| Crystal | Symmetry | Functional | Bulk elastic modulus [GPa] | experiment |
|---|---|---|---|---|
| bcc elemental iron | - | vdW-DF2 | 161 | bulk modulus 170 GPa (α) |
| corundum (aluminum(III) oxide) | - | r2SCANh | 263 | bulk modulus 239 GPa (powder, X-ray diffraction under hydrostatic compression) |
| Nb₄AlC₃ MAX phase | - | r2SCAN0 | 243 | - |
| rock-salt zirconium(III) nitride | - | BLYP | 232 | bulk modulus 216 GPa (single crystal, from measured single-crystal elastic constants) |
| NZP-type RbTi₂(PO₄)₃ | - | AM05 | 119 | bulk modulus 104 GPa (R-3c, single crystal, high-pressure single-crystal XRD) |
| Ni2Si | Pnma | PBE0, Reuss's bound, as under hydrostatic pressure | 196 | bulk modulus 147 GPa (orthorhombic Pbnm, x-ray diffraction) |
| α-beryllium dihydride | Ibam | vdW-DF-cx, Reuss's bound, as under hydrostatic pressure | 25 | - |
| rock-salt HfN | Fm-3m | vdW-DF3-opt2 | 285 | bulk modulus 260 GPa |